Computed values

According to PBE, an orthorhombic In2Sr4PN(0 1 0) slab (Amm2) (7.9 Å film) has an avg. NN distance rNN of 2.714 angstrom, a height difference between the highest and lowest nuclei in the film of 6.407 angstrom and a min. internuclear distance of 2.328 angstrom.

According to PBEsol, Mn2SO3 (Pmc21) has a calculated bandgap of 0.24 eV.

At the optB88-vdW level, neutral V_{S} (site 1 of 3) in trigonal Zr2S3Te (P3m1) (24-atom cell) shows a density of states within about 0.4 eV of the Fermi energy of 0.384 states/eV per atom.

According to PBE, the (110) surface of B2 LuAu (Pm-3m) (5.0 Å film) has an avg. NN distance rNN of 2.903 angstrom, a height difference between the highest and lowest nuclei in the film of 2.407 angstrom and a min. internuclear distance of 2.903 angstrom.

According to SCAN, Ga_{Si} (site 2 of 2) in tetragonal ScSi2TaO8 (I-4m2) (1 in 6) has a total magnetic moment per cell of 0.998 μB and a maximum local spin moment of 0.132 μB.

According to HSE06, W4SnMo3S16 (P-6m2) has a calculated bandgap of 0.00 eV.

According to LDA, monoclinic Mo4S3Se2Te3 (Cm) (remark: doubtful: it includes the strain energy of another functional's geometry) has a heat of formation of -0.69 eV per atom.

At the LAK level, hexagonal Sn4AlInP2 (P-6m2) shows a density of states within about 0.4 eV of the Fermi energy of 0.398 states/eV per atom.

At the r²SCAN level, a neutral S-on-Se antisite in Mo4S7Se (P3m1) (48-atom cell, from the pure elements) (remark: doubtful: it includes the strain energy of another functional's geometry) shows a formation energy of -0.56 eV.

At the HSE06@PBE level, tetragonal SiGeO4 (I41md) shows a calculated smallest valence-to-conduction band gap at the same k-point of 5.125 eV.

At the PBEsol level, Ga2SbP (P-4m2) shows an atomic volume of 24.1 Å^3/atom.

At the r2SCAN+rVV10 level, the (110) surface of Co (Fm-3m) (7.5 Å film) shows a density of states within about 0.2 eV of the Fermi energy of 0.918 states/eV per atom, a spin polarization P close to the Fermi level of -66.06 % and a maximum local spin moment of 2.070 μB.

At the vdW-DF-C09 level, a cubic V(1 1 0) slab (Im-3m) (8.4 Å film) shows an E_surf of 3.01 J/m2. Experimentally, V (bcc, Im-3m) has a mean surface energy of 2.5 J/m².

According to r²SCAN, a tetragonal NbP(1 1 0) slab (I41md) (3.5 Å film) has an E_surf of 2.18 J/m2.

At the HSE06@PBE level, an alpha-cristobalite SiO2(0 0 1) slab (P43212) (15.5 Å film) shows a CBM depth below vacuum of 3.48 eV. In the lab, SiO2 (phase not stated) shows an electron affinity of 0.9 eV.

According to r2SCAN+D3(BJ)-ATM, a sheet of NbMoSe4 (Pmma) (3 layers) has a density of states within about 0.2 eV of the Fermi energy of 0.549 states/eV per atom.

At the LDA level, a 2D sheet of 2H-LaBr2 (2 layers) shows a density of states within about 0.2 eV of the Fermi energy of 1.457 states/eV per atom.

According to revPBE, a 3R delafossite CuYO2(11-20) slab (7.0 Å film) has an ionization potential (IP) of 3.79 eV.

At the MACE-MPA-0 (machine-learned potential) level, rhombohedral SnCdO3 (R32) shows a single-crystal elastic constant C44 of 45.91 GPa.

According to LDA, orthorhombic SnAlCuO4 (Imma) has a maximum local spin moment of 0.131 μB.

According to PBE, Ge8SnSi (Cm) has a heat of formation of 0.03 eV per atom.

According to SevenNet-0 (machine-learned potential), an orthorhombic CdMg4O5(0 1 0) slab (Immm) (4.4 Å film) has an E_surf of 0.71 J/m2.

According to PBEsol, orthorhombic PdScSb (Imm2) (under +0.75% of biaxial strain in the (110) plane (on the ordered crystal's own axes)) has a lattice constant a of 4.422 angstrom, a b of 4.482 angstrom and a lattice parameter c of 6.339 angstrom.

At the LAK level, a h-ScN(11-20) slab (P63/mmc) (9.2 Å film) shows a CBM depth below vacuum of 2.06 eV.

According to PBE, wurtzite InSb (P63mc) has a lattice constant a of 4.680 angstrom, a lattice parameter c of 7.700 angstrom, a density of 5.379 g/cm3, an avg. NN distance rNN of 2.871 angstrom and a min. internuclear distance of 2.871 angstrom. In the lab, InSb (F-43m) shows a density of 5.789 g/cm³ (single crystal, 293 K). In the lab, InSb (P63mc) shows a = 4.571, c = 7.522 Å (nanostructure, X-ray diffraction).

At the LAK level, neutral O_{i} in orthorhombic Li2SiO3 (Cmc21) (48-atom cell, from the pure elements) (remark: doubtful: it includes the strain energy of another functional's geometry) shows a formation energy of 2.08 eV.

At the PBE level, a rhombohedral ZnPd(11-20) slab (R-3m) (5.7 Å film) shows a work function of 4.59 eV.

According to PBEsol, orthorhombic Al6NbTa (Cmmm) (under -0.75% of biaxial strain in the (010) plane ({001} on the underlying tetragonal axes)) has a density of states within about 0.4 eV of the Fermi energy of 0.165 states/eV per atom.

At the PBE level, a hexagonal BaNaP(10-10) slab (P-62m) (6.8 Å film) (remark: doubtful: it includes the strain energy of another functional's geometry) shows an E_surf of 0.57 J/m2.

At the GFN1-xTB (tight binding) level, hexagonal HfW3S8 (P-6m2) shows a density of states within about 0.4 eV of the Fermi energy of 0.197 states/eV per atom.

At the r²SCAN level, a 2D sheet of 1T-TiSe2 (P-3m1) (1 layer) (remark: doubtful) shows a work function of 5.41 eV.

At the optB86b-vdW level, a ferroelectric NbLiO3(11-20) slab (5.1 Å film) (remark: doubtful: it includes the strain energy of another functional's geometry) shows an E_surf of 1.10 J/m2.